First-principles data

chalcostibite CuSbS$_2$ (space group Pnma, #62), at 4 gigapascals / r2SCAN (remark: without LO-TO splitting) / highest optical phonon frequency at Γ 367 cm^-1; vs lab value: CuSbS2 (orthorhombic chalcostibite, Pnma): highest zone-centre phonon 332 cm⁻¹ (film, Raman spectroscopy)
Hg$_4$SeS$_3$ (space group Amm2, #38) / r2SCAN / mass density 7.181 g/cc / average nearest-neighbor distance 2.545 Å / lattice parameter a 4.257 Å / b lattice parameter 10.21 Å / unit cell dimension c 10.40 Å / avg. distance from S to its 4 NNs 2.582 Å
FeCu$_2$Pt (space group P4/mmm, #123) / BEEF-vdW (remark: doubtful: the cell and its end members may not have kept one structure) / excess enthalpy over a mechanical mixture of Pm$\bar{3}$m Fe$_3$Pt and Pm$\bar{3}$m Cu$_3$Pt 83.25 meV atom⁻¹
Sr2OIBr (space group Ima2), (100) biaxial strain, ε = -0.75% / r2SCAN / computed lowest direct bandgap 4.147 eV
MnFe$_2$ZnN (space group P4/mmm, #123) / PBEsol+SOC / electronic density of states near the Fermi level (within about 0.2 eV) 1.173 states/eV per atom / maximum local spin moment 2.820 Bohr magnetons / largest single-atom μ$_{orb}$ (magnitude) 0.068 Bohr magnetons
AuAlTe2 (space group R-3m) / PET-OMat-S+D3(BJ) (machine-learned potential) / VRH shear modulus G 11.60 GPa / Young's modulus (Voigt–Reuss–Hill average) 32.28 GPa / C$_{11}$ 63.64 GPa / C$_{12}$ 23.18 GPa / C$_{13}$ 31.11 GPa / C$_{33}$ 205.0 GPa
KScSSe (space group P3m1, #156) / LDA (remark: doubtful) / electron effective mass m* 1.06 mₑ
Sr2ZnCd3Sn2Si2 (space group C2) / PBEsol / lowest q = 0 optical phonon frequency ν$_{opt}$ (minus sign if imaginary) -55.57 cm^-1
Be3Cd3Se2Te4 (space group P3m1) / PBEsol / C$_{13}$ 33.27 GPa / C$_{33}$ 120.5 GPa / C$_{44}$ 14.26 GPa / VRH Poisson's ratio 0.338 / polycrystalline P-wave velocity 3.639 km/s / polycrystalline shear wave velocity 1.799 km/s
ZrSnSe4 (space group C2/m), on the lattice of ZrTiSe4 / optB86b-vdW / computed VBM–CBM gap 0.0 eV
Cd$_4$HgSTe$_4$ (space group R3m, #160) / PBEsol / lowest q = 0 optical phonon frequency ν$_{opt}$ (minus sign if imaginary) 18.47 cm^-1 / orientation-averaged phonon thermal conductivity at room temperature 1.808 W/m·K / lattice thermal conductivity perpendicular to the c axis at room temperature 2.062 W/m·K / mean κ$_{lat}$ of the monoisotopic crystal at room temperature 1.822 W/m·K
AgAuInAlS2Se2 (space group C2) / PBEsol+D3 / electron effective mass m* 0.17 mₑ
3R-MoTe$_2$ (space group R3m, #160), ε$_{biax}$ = -1.5% in the (0001) plane / HSE06 / computed VBM–CBM gap 1.3 eV; vs lab value: unstrained MoTe2 (2H, P63/mmc): band gap 1.0 eV (indirect, bulk)
La$_2$PdAgGe$_2$ (space group P$\bar{6}$m2, #187) / PBEsol / formation enthalpy -0.8 eV/atom
WC-type ZrTe, ε$_{biax}$ = +1.6% in the (10$\bar{1}$0) plane / PET-OMat-S (machine-learned potential) / E$_{strain}$ 7.615 meV atom⁻¹ / avg. in-plane stress (+ = tension) 3.135 GPa
SnHg$_3$Se$_2$Te$_2$ (space group Fmm2, #42), using the SnPb$_3$Se$_2$Te$_2$ cell parameters / MACE-MPA-0 (machine-learned potential) / lowest q = 0 optical phonon frequency ν$_{opt}$ (minus sign if imaginary) -62.85 cm^-1